Calculations on Ba2SmTaO6 in I4/m with DFT-r2SCAN (remark: without LO-TO splitting) yield a highest optical phonon frequency at Γ of 808 cm⁻¹. Calculations on NdSBr in P21/c, monoclinic with r²SCAN+D4 (remark: without LO-TO splitting) yield a highest optical phonon frequency at Γ of 323 cm⁻¹. With DFT-r2SCAN, we obtain for Ca2ZnN2 in I4/mmm (remark: without LO-TO splitting) a highest optical phonon frequency at Γ of 690 cm⁻¹. Calculations on HfLi2F6 in P-31m, trigonal with DFT-r2SCAN (remark: without LO-TO splitting) yield a highest optical phonon frequency at Γ of 590 cm⁻¹. With r²SCAN+rVV10, we obtain for LiGeBr3 in P63, hexagonal (remark: without LO-TO splitting) a highest optical phonon frequency at Γ of 303 cm⁻¹. With r²SCAN+rVV10, we obtain for ThNCl in P4/nmm, tetragonal (remark: without LO-TO splitting) a highest optical phonon frequency at Γ of 575 cm⁻¹. With DFT-r2SCAN, we obtain for ZnThPN in P4/nmm, tetragonal (remark: without LO-TO splitting) a highest optical phonon frequency at Γ of 565 cm⁻¹. Calculations on RuSi4P4 in P1, triclinic with DFT-r2SCAN (remark: without LO-TO splitting) yield a highest optical phonon frequency at Γ of 523 cm⁻¹. With r²SCAN+rVV10, we obtain for Sc3Ag2RbTe6 in C2/m, monoclinic (remark: without LO-TO splitting) a highest optical phonon frequency at Γ of 244 cm⁻¹. Calculations on BiAlB2O6 in C2, monoclinic with DFT-HSE06 (remark: without LO-TO splitting) yield a highest optical phonon frequency at Γ of 1474 cm⁻¹. With PBEsol+U, we obtain for CuCaF4 in I4/mcm, tetragonal (remark: without LO-TO splitting) a highest optical phonon frequency at Γ of 499 cm⁻¹. With r²SCAN+D4, we obtain for Lu2OSI2 in P21/m, monoclinic (remark: without LO-TO splitting) a highest optical phonon frequency at Γ of 530 cm⁻¹. Calculations on MgB2C2 in I4/mcm, tetragonal with DFT-r2SCAN (remark: without LO-TO splitting) yield a highest optical phonon frequency at Γ of 1389 cm⁻¹. With r²SCAN+rVV10, we obtain for CsCdAuSe2 in Cmme (remark: without LO-TO splitting) a highest optical phonon frequency at Γ of 233 cm⁻¹. With DFT-r2SCAN, we obtain for ThHfCN4 in Cmcm, orthorhombic (remark: without LO-TO splitting) a highest optical phonon frequency at Γ of 2047 cm⁻¹. Calculations on LiNbTeO6 in P312 with DFT-r2SCAN (remark: without LO-TO splitting) yield a highest optical phonon frequency at Γ of 722 cm⁻¹. With DFT-r2SCAN, we obtain for Cs2KScF6 in Fm-3m (remark: without LO-TO splitting) a highest optical phonon frequency at Γ of 506 cm⁻¹. With DFT-r2SCAN, we obtain for Ti2Li2O5 in Ccc2, orthorhombic (remark: without LO-TO splitting) a highest optical phonon frequency at Γ of 931 cm⁻¹. Calculations on VCuO3 in Fmmm, orthorhombic with r²SCAN+rVV10 (remark: without LO-TO splitting) yield a highest optical phonon frequency at Γ of 956 cm⁻¹. With DFT-r2SCAN, we obtain for Sr2ScO6As in Cmc21, orthorhombic (remark: without LO-TO splitting) a highest optical phonon frequency at Γ of 867 cm⁻¹. Calculations on P4O10 in R3c, rhombohedral with DFT-r2SCAN (remark: without LO-TO splitting) yield a highest optical phonon frequency at Γ of 1442 cm⁻¹. With DFT-r2SCAN, we obtain for ThGeMoO7 in R3m, rhombohedral (remark: without LO-TO splitting) a highest optical phonon frequency at Γ of 991 cm⁻¹. Measurements on K4CdP2 (R-3m) find a highest zone-centre phonon of 355 cm⁻¹ (powder, far-infrared absorption). Calculations on K4CdP2 in R-3m with r²SCAN+rVV10 (remark: without LO-TO splitting) yield a highest optical phonon frequency at Γ of 349 cm⁻¹. Calculations on TaTiLaO6 in P321, trigonal with DFT-r2SCAN (remark: without LO-TO splitting) yield a highest optical phonon frequency at Γ of 806 cm⁻¹.